Ca2Mn3O8 (C2/m): calculated and measured properties

### Volume
| source | value | notes |
|---|---|---|
| PBE+U | 11.99 Å³/atom | calculated |
| DFT-r2SCAN | 11.45 Å³/atom | calculated |
| MACE-MPA-0 (machine-learned potential) | 12.08 Å³/atom | calculated |
| r2SCAN+U+rVV10 | 11.43 Å³/atom | calculated |
| DFT-PBE | 11.73 Å³/atom | calculated |
| DFT-PBEsol | 11.34 Å³/atom | calculated |
| CHGNet 0.3.0 (machine-learned potential) | 12.09 Å³/atom | calculated |
| r2SCAN+U | 11.53 Å³/atom | calculated |
| r2SCAN+rVV10 | 11.35 Å³/atom | calculated |
| DFT-HSE06 | 11.42 Å³/atom | calculated |
| WC | 11.38 Å³/atom | calculated |
| expt. | 11.53 Å³/atom | diffraction |

### Curie-Weiss temperature
| source | value | notes |
|---|---|---|
| r2SCAN+U | 32 K | calculated |
| expt. | -150.5 K | by magnetic susceptibility, on a polycrystal |

### Bulk modulus
| source | value | notes |
|---|---|---|
| r2SCAN+U | 144 GPa | calculated |
| r2SCAN+U+rVV10 | 148 GPa | calculated |
| DFT-r2SCAN | 147 GPa | calculated |
| expt. | 136.8 GPa | monoclinic layered, 290 K, high-pressure neutron powder diffraction |
| expt. | 130 GPa | monoclinic layered, 120 K, high-pressure neutron powder diffraction |